Simulation summary

Q: What does LDA give for TaNbCN [R3m, No. 160] (+3% biaxial strain in the (11-20) plane)?
A: The lattice parameter c is 15.75 Å, the ρ is 11.19 g/cm3, the mean nearest-neighbor separation is 2.182 Å, the minimum first-shell distance around Ta is 2.159 Å, the maximum first-shell bond length around tantalum is 2.308 Å and the perpendicular strain ε⊥ along the (11-20) normal is -1.845 %.

Task: estimate the GGA-PBE result for NbZr2GeO8 [P-4m2, No. 115] (remark: doubtful: it includes the strain energy of another functional's geometry).
Answer: E_form -2.6 eV per atom

Q: What does MS2 give for Cd4S2SeTe [Cm, No. 8]?
A: The me* is 0.11 m0.

Task: estimate the MACE-MPA-0 (machine-learned potential) result for RhIr3O8 [Cmmm, No. 65].
Answer: bulk modulus 240 GPa

Q: What does PET-OMat-S (machine-learned potential) give for PtIr3GeSi3 [Pm, No. 6]?
A: The atomic volume is 15 Å³ per atom.

Task: estimate the PET-OMAD-S (machine-learned potential) result for GaBAsSb [R3m] (remark: without LO-TO splitting).
Answer: top zone-centre optical mode 681 1/cm

Task: estimate the PET-MAD-S 1.6 (machine-learned potential) result for RuAl [P2_13, No. 198] (on the lattice of RuSi).
Answer: speed of sound (longitudinal, polycrystalline) 6.605 km s⁻¹, polycrystalline transverse sound velocity 3.496 km s⁻¹ and θD from elastic constants 493.3 K

Task: estimate the GGA-PBE result for TaV2CN2 [Amm2] (-1.6% biaxial strain in the (001) plane).
Answer: D(E) averaged from about 0.2 eV below to about 0.2 eV above EF 0.592 states/eV per atom, strain energy 11.78 meV atom⁻¹ and mean in-plane normal stress in the tension-positive convention -12.31 GPa

Q: What does PBE+D3(BJ) give for β-InSe (at 1.5 GPa) (remark: without LO-TO splitting)?
A: The top zone-centre optical mode is 233 1/cm.
In experiments on InSe (P63/mmc) at ambient pressure, the highest zone-centre phonon is 227 cm⁻¹ (micro-Raman at room temperature).

Q: What does GGA-PBEsol give for HfZrO4 [P-4m2, No. 115] (+1.5% biaxial strain in the (100) plane)?
A: The atomic volume is 11 Å³ per atom.

Task: estimate the PBE+U result for Rb3MgNi2F9 [P6_3/mmc, No. 194].
Answer: E_form -2.9 eV per atom

Q: What does rSCAN give for Pb2ZrNbO6 [P4/mmm] (started as P4/mmm)?
A: The theoretical VBM–CBM gap is 0.0 eV.

Q: What does LDA give for TaVS5 [Pmm2, No. 25]?
A: The ρ is 4.679 g/cm3, the mean nearest-neighbor separation is 2.283 Å, the a-axis length is 4.590 Å, the cell length b is 8.202 Å, the lattice parameter c is 7.395 Å and the average distance from the S site to its first coordination shell is 2.347 Å.

Q: What does GGA-PBE give for CsO3Cl [R3m] (+1.5% biaxial strain in the (11-20) plane) (remark: without LO-TO splitting)?
A: The top zone-centre optical mode is 878 1/cm.

Task: estimate the GFN1-xTB (tight binding) result for B2NP [Cmm2, No. 35] (at 2 GPa).
Answer: atomic volume 12 Å³ per atom

Q: What does PET-OMat-S (machine-learned potential) give for Ni4AuCuSn2 [R-3m] (+4.5% biaxial strain in the (0001) plane)?
A: The strain energy is 42.79 meV atom⁻¹ and the mean in-plane normal stress in the tension-positive convention is 10.13 GPa.

Task: estimate the PBE0@PBE result for Y2AlN3 [P6_3mc, No. 186] (on the lattice of In2AlN3).
Answer: theoretical lowest direct band-gap energy E_dir 4.722 eV

Task: estimate the LDA result for PtPdNi2Ge4 [Pm, No. 6].
Answer: E_form -0.4 eV per atom

Task: estimate the GGA-PBE result for MgSb2 [P2_1/m, No. 11].
Answer: D(E) averaged from about 0.4 eV below to about 0.4 eV above EF 0.362 states/eV per atom

Task: estimate the GGA-PBE result for a 2D form of MgO.
Answer: electron affinity χ 1.7 eV

Task: estimate the GGA-PBEsol result for CsCl-type KBr (at 2 GPa).
Answer: atomic volume 28 Å³ per atom
Measurements on KBr (Fm-3m) at ambient pressure find a volume of 35.94 Å³/atom (diffraction).

Q: What does GGA-PBEsol give for Cs2SrV4O12 [P4/mmm, No. 123] (at 1.5 GPa)?
A: The frequency of the lowest Γ-point optical mode (negative values denote imaginary frequencies) is -25.68 1/cm, the average high-frequency dielectric constant is 3.390, the long-wavelength index of refraction (isotropic average) is 1.841 and the extraordinary minus ordinary refractive index is -0.035.

Task: estimate the HSE result for SnCSe4 [C2] (at 7.5 GPa).
Answer: theoretical VBM–CBM gap 0.0 eV

Task: estimate the MACE-MPA-0 (machine-learned potential) result for MnCdZn2O4 [Pm, No. 6].
Answer: bulk modulus 114 GPa

Q: What does PET-OMat-S (machine-learned potential) give for Hf2ZrTi2N5 [Cm, No. 8] (+2.4% biaxial strain in the (010) plane)?
A: The atomic volume is 11 Å³ per atom.

Task: estimate the TPSS result for tetrataenite (NiFe) (+1.5% uniaxial strain along [100]).
Answer: theoretical VBM–CBM gap 0.0 eV

Q: What does GGA-PBE give for Cd2ZnS2Se [P3m1, No. 156] (+2.25% shear strain between [0001] and [1-100])?
A: The mean nearest-neighbor separation is 2.511 Å, the minimum first-shell distance around Zn is 2.471 Å and the maximum first-shell bond length around zinc is 2.480 Å.

Task: estimate the SCAN result for YScAl4N6 [Cm] (+1.5% biaxial strain in the (001) plane, other dimensions held).
Answer: hole eff. mass (directional harmonic avg.) 0.490 m0

Q: What does SevenNet-l3i5+D3(BJ) (machine-learned potential) give for CsNaTa2O6 [P4/mmm, No. 123] (remark: without LO-TO splitting)?
A: The top zone-centre optical mode is 827 1/cm.

Task: estimate the GGA-PBEsol result for Sn6SiO8 [P6_3mc, No. 186].
Answer: theoretical lowest direct band-gap energy E_dir 1.634 eV

Task: estimate the LDA result for BiGaSe2Te [P3m1, No. 156].
Answer: D(E) averaged from about 0.4 eV below to about 0.4 eV above EF 0.238 states/eV per atom

Q: What does GGA-PBE give for a 2D form of SnI2 (on the lattice of PbI2)?
A: The theoretical VBM–CBM gap is 2.0 eV.